DFT results

crystal & symmetry & theory & result & measured \\
\hline
AuSb₄ (gold antimonide) & R3̄m, rhombohedral & DFT (r2SCAN) & mean absorption of a small sphere in water from 700 to 1350 nm 2.2 μm² per μm³; mean absorption of a small sphere in water from 400 to 700 nm 8.5 μm² per μm³ & - \\
NaLiZnO2 & C2/m & DFT (r2SCAN) & density 3.68 g/cm³; energy above competing phases 18 meV/atom; cohesive energy 3.66 eV/atom & - \\
Ni3Bi5S2 & P-3m1 & DFT (r2SCAN) & root-mean-square Fermi velocity 5.07 10⁵ m/s; ratio of the middle to the lowest plasma frequency 2.0 & - \\
Ba₂YVO₆ (barium yttrium vanadium oxide) & Fm3̄m, cubic & DFT (r2SCAN) & density 6.03 g/cm³; energy above competing phases 99 meV/atom; cohesive energy 6.19 eV/atom & - \\
TlYSe₂ (thallium yttrium selenide) & P6₃/mmc, hexagonal & hybrid DFT (HSE06) & calculated band gap 1.74 eV & - \\
SrCd5Zn2 & Immm & DFT (r2SCAN) & formation energy -0.19 eV per atom & - \\
UZrC₂ (uranium zirconium carbide) & R3̄m, rhombohedral & DFT (r2SCAN) & volume 14.3 Å³ per atom & - \\
AuI (gold iodide) & P4₂/ncm, tetragonal & hybrid DFT (HSE06) & calculated least direct gap 2.61 eV & - \\
YInO₃ (yttrium indium oxide) & R3̄, rhombohedral & hybrid DFT (HSE06) & calculated band gap 4.66 eV & YInO3 (P63cm): band gap = 3.8 eV (powder, diffuse reflectance edge) \\
ordered Zr₀.₅Ti₀.₅O₂ & Pc, monoclinic & DFT (r2SCAN) & largest coupling of a longitudinal thickness vibration 4.3 %; largest longitudinal piezoelectric strain coefficient 11.5 pC/N; largest longitudinal piezoelectric stress coefficient 1.78 C/m²; largest transverse coefficient e31,f of a clamped film 2.08 C/m²; largest longitudinal piezoelectric voltage coefficient 43.0 mV m/N; largest harvesting figure e31,f²/ε 16.8 GPa & - \\
Rb2CuSbCl6 & Fm-3m & r2SCAN+rVV10, averaged at 300 K & mean hole mass 0.43 mₑ & - \\
O2 Si1 & P6/mmm, hexagonal & hybrid DFT (HSE06) & formation energy -2.91 eV per atom & O2 Si1 (α-quartz, P3221): formation enthalpy = -910.7 kJ/mol (298 K) \\